DFT results

1. cubic PbPo (lead polonide) in F-43m, no. 216: r2SCAN hole effective mass m_h* harmonically averaged over directions 0.347 m₀
2. monoclinic LiSeSbS in Pm, no. 6, +1.5% shear strain between [001] and [010]: WC (remark: doubtful: the gap is so narrow that the bands may be crossed or inverted) calculated energy gap 0.1 eV
3. tetragonal LaZnAl3 intermetallic in I-4m2, no. 119: PBEsol calculated energy gap 0.0 eV
4. normal spinel magnesium aluminum oxide, -3% uniaxial strain along [111]: r2SCAN calculated energy gap 6.2 eV
5. tetragonal PdPtAgGa intermetallic in I4/mmm, no. 139: N12 ΔE_f -0.5 eV/atom
6. chalcopyrite copper aluminium diselenide, +2.25% uniaxial strain along [110]: PET-OMat-S (machine-learned potential) lowest optical phonon frequency at Γ (imaginary shown as negative) 53.78 1/cm
7. triclinic rubidium gallium bromide RbGaBr6 in P1, no. 1: DD-r²SCANH calculated energy gap 5.0 eV
8. high-temperature tetragonal niobium oxide phosphate: HSE06 a-axis lattice constant 6.421 Å, c-axis lattice parameter 4.151 Å, crystallographic density D_x 3.956 g cm⁻³, average nearest-neighbour interatomic distance 1.585 Å, smallest first-neighbour distance of niobium 1.734 Å, maximum distance from Nb to its first-shell neighbors 1.980 Å
9. orthorhombic Mg5CdTeS2Se3 in Pmm2, no. 25: PET-OMat-S (machine-learned potential) v_t (polycrystal) 2.910 km s⁻¹, elastic-constant Debye temperature T_D 346.5 K
10. cubic Cs2RbPF6 in Fm-3m, no. 225: LDA ΔE_f -2.9 eV/atom
11. trigonal Ge2As2Te5 in P-3m1, no. 164, -1.6% biaxial strain in the (10-10) plane: r²SCAN+rVV10 c-axis lattice parameter 16.59 Å, crystallographic density D_x 6.422 g cm⁻³, average nearest-neighbour interatomic distance 2.868 Å, smallest first-neighbour distance of germanium 2.907 Å, maximum distance from Ge to its first-shell neighbors 2.949 Å, strain component in the direction normal to (10-10) 0.905 %; vs expt.: unstrained Ge2As2Te5 (trigonal, P-3m1): a = 4.084, c = 17.01 Å, density = 6.3 g/cm³ (X-ray density)
12. HfGe3O8 in P2/m: r²SCAN+D3(BJ) volume per atom 10 Å³/atom
13. orthorhombic YPd intermetallic in Cmcm, no. 63, +1.2% uniaxial strain along [010]: r2SCAN density of states N(E) averaged over approximately E_F ± 0.2 eV 0.665 states/eV per atom, average v_F 4.913 10⁵ m/s, strain energy 0.927 meV atom⁻¹, applied uniaxial stress (σ > 0 for tension) 0.904 GPa
14. glaserite-type K3LuV2O8: SevenNet-0 (machine-learned potential) volume per atom 17 Å³/atom; vs expt.: volume = 16.07 Å³/atom (293 K, diffraction)
15. monoclinic Cs4AgAuPAs in Cm, no. 8: PBEsol longitudinal wave speed c_L in a polycrystal 2.224 km s⁻¹, v_t (polycrystal) 1.101 km s⁻¹, elastic-constant Debye temperature T_D 113.6 K
16. monoclinic cadmium mercury zinc selenide Cd2HgZnSe4 in Cm, no. 8, +0.8% biaxial strain in the (001) plane: HSE06 volume per atom 28 Å³/atom
17. C54 titanium disilicide, -0.8% biaxial strain in the (100) plane: LDA density of states N(E) averaged over approximately E_F ± 0.2 eV 0.367 states/eV per atom
18. orthorhombic Y2Zn2NiPtGe4 in C222, no. 21: PBEsol volume per atom 17 Å³/atom
19. orthorhombic NbCoMo4 intermetallic in Cmmm, no. 65: PBEsol volume per atom 15 Å³/atom
20. triclinic NaLiCdSnS3Se in P1, no. 1: PET-OMat-S+D3(BJ) (machine-learned potential) ΔE_f -0.9 eV/atom
21. monoclinic zirconium titanium telluride ZrTiTe4 in P2/m, no. 10, +5.4% shear strain between [010] and [100]: HSE06+D3(BJ) (remark: without LO-TO splitting) ω_max(Γ) 284 1/cm
22. hexagonal cesium vanadium iodide CsVI3 in P63/mmc, no. 194: MACE-MPA-0 (machine-learned potential) (remark: not the ground state) lowest optical phonon frequency at Γ (imaginary shown as negative) 19.53 1/cm
23. tetragonal CaGa6 intermetallic in P4/mmm, no. 123: r2SCAN density of states N(E) averaged over approximately E_F ± 0.2 eV 0.284 states/eV per atom
24. trigonal TaTi2C2N in P3m1, no. 156: r2SCAN density of states N(E) averaged over approximately E_F ± 0.2 eV 0.323 states/eV per atom, free-carrier plasma energy averaged over all directions 5.401 eV, ω_p (basal plane) 5.874 eV, Drude plasma energy ħω_p along the c axis 4.303 eV, direction-averaged ρλ 10.93 10⁻¹⁶ Ω m², product of resistivity and electron mean free path in the ab plane 9.593 10⁻¹⁶ Ω m²